First-principles data

At the r2SCAN+SOC level, a (100)-oriented GaB2P3 surface (No. 44) (5.1 Å slab) (remark: doubtful: it includes the strain energy of another functional's geometry) shows an E_surf of 1.33 J m⁻².
At the r²SCAN level, Ti incorporated on the Ta sublattice (Ti_{Ta}) in TaPd2 (No. 71) (on 1 of 9 sublattice sites) shows a density of states within about 0.4 eV of the Fermi energy of 0.570 states/eV per atom.
At the PBEsol level, S incorporated on the Br sublattice (S_{Br}) (site 2 of 3) in a sheet of AuAlClBr3 (on 1 of 18 sublattice sites) (remark: doubtful) shows an electron affinity χ of 6.03 eV.
At the BEEF-vdW level, Te incorporated on the S sublattice (Te_{S}) in zinc-blende ZnS (No. 216) (on 1 of 16 sublattice sites) shows a substitutional energy of 1.24 eV.
According to MACE-MPA-0 (machine-learned potential), a neutral H interstitial (H_{i}) in YLuGe2O7 (No. 5) (33-atom cell, chemical potentials of the pure elements) has an E_form of 0.04 eV.
According to SCAN, Fe4RuSi7 (I4/mmm) (middle pair) has a density of states within about 0.4 eV of the Fermi energy of 0.476 states/eV per atom, a near-E_F spin polarization of -6.36 %, a net spin magnetisation per cell of 3.428 Bohr magnetons and a highest spin magnetic moment among all atomic sites of 0.765 Bohr magnetons.
At the HISS level, a freestanding sheet of HfTiSnS6 (No. 8) (N = 3 layers) shows a calculated minimum direct energy gap of 2.111 eV and a direction-averaged hole mass m_h (harmonic mean) of 0.402 m₀.
At the HSE06 level, Ti2SnN (P63/mmc) shows a density of states within about 0.4 eV of the Fermi energy of 0.478 states/eV per atom.
According to HSE06, a (110)-oriented NbCr surface (No. 221) (4.3 Å slab) has a density of states within about 0.2 eV of the Fermi energy of 0.807 states/eV per atom, a near-E_F spin polarization of -22.79 % and a highest spin magnetic moment among all atomic sites of 3.038 Bohr magnetons.
Experiment gives TiRu2Si (Fm-3m) a band gap of 0.24 eV (polycrystal). At the vdW-DF2 level, Heusler TiRu2Si (remark: doubtful: the gap is so narrow that the bands may be crossed or inverted) shows a calculated band gap of 0.02 eV.
At the LDA level, potassium metaniobate (No. 221) shows a calculated band gap of 1.41 eV.
According to HSE06, Cl incorporated on the C sublattice (Cl_{C}) in cubic titanium(IV) carbide (on 1 of 27 sublattice sites) has a density of states within about 0.4 eV of the Fermi energy of 0.142 states/eV per atom.
At the PBEsol level, β-magnesium molybdate (remark: doubtful: two programs disagree under PBEsol) shows a 193 nm extinction coefficient of 0.906.
According to HSE06@PBE, a freestanding sheet of cadmium dichloride (No. 166) (N = 5 layers) has an E_vac − E_VBM of 8.87 eV.
At the PBEsol level, a (001)-oriented Rh6Zn5B surface (No. 71) (12.2 Å slab) shows a density of states within about 0.2 eV of the Fermi energy of 0.724 states/eV per atom.
According to PBEsol, a (101)-oriented VIr2 surface (No. 141) (7.4 Å slab) has an E_surf of 3.45 J m⁻².